First-principles data

| Compound | Space group | System | measured | Method | Remark | Result |
|---|---|---|---|---|---|---|
| TaNbMo2As4 | Pm | - | - | PBE | - | volume 17.3 Å³/atom |
| ordered Ge0.25Si0.75 | R3m | - | Ge0.25Si0.75 (diamond-type random alloy, Fd-3m): highest zone-centre phonon = 502 cm⁻¹ (film, 300 K, Raman scattering) | r2SCAN | without LO-TO splitting | top optical phonon 500 cm-1 |
| AlCu2InO4 | P-3m1 | at the lattice parameters of ScCu2InO4 | - | MACE-MPA-0 (machine-learned potential) | - | elastic constant C44 28.03 GPa; Poisson's ratio (Hill average) 0.338; longitudinal speed of sound in a polycrystal 5.014 km/s; transverse speed of sound in a polycrystal 2.482 km/s; elastic Debye temperature 346.3 K |
| Al4As4BiGa | R3m | - | - | PBEsol | - | energy of formation -0.29 eV/atom |
| PtSiTi | Pnma | at the lattice parameters of ZrPtSi | - | r2SCAN | - | density of states within about 0.4 eV of the Fermi level 0.480 states/eV per atom |
| CNNbW | Pmma | under biaxial strain of -1.5% in the (001) plane | - | r2SCAN | - | longest distance from W to its first shell of neighbours 2.204 Å; strain normal to the (001) plane 0.879 % |
| CdHgTe3Zn | Cc | - | - | PBE | - | volume 33.8 Å³/atom |
| AuPb4Pd | I422 | under biaxial strain of +2.4% in the (001) plane | - | r2SCAN | doubtful | energy relative to the unstrained cell 6.621 meV/atom |
| MoScTi6 | P-6m2 | - | - | r2SCAN+rVV10 | - | density of states within about 0.2 eV of the Fermi level 1.192 states/eV per atom |
| IrO4Sn | Cmmm | under biaxial strain of +1% in the (100) plane | - | PBE | - | volume 12.1 Å³/atom |
| Co4NiRu3 | Amm2 | - | - | rSCAN | doubtful: it includes the strain energy of another functional's geometry | energy of formation 0.15 eV/atom |
| wurtzite AsGa | P6_3mc | under biaxial strain of +3% in the (0001) plane | - | MS2 | - | energy relative to the unstrained cell 20.98 meV/atom; mean in-plane stress, positive in tension 4.611 GPa |
| HfO6Sr2Zr | P4/mmm | - | - | LDA | doubtful | hole mass (harmonic mean over directions) 1.199 m_e |
| CdO3Sn | C2/m | - | - | TPSS | - | mean electron mass 0.20 m_e |
| NbO4Y | Cmmm | - | - | SevenNet-0 (machine-learned potential) | - | bulk modulus 156 GPa |
| Al2GaInN4 | Pm | under biaxial strain of +2.4% in the (010) plane | - | r2SCAN | - | calculated smallest direct gap 1.768 eV |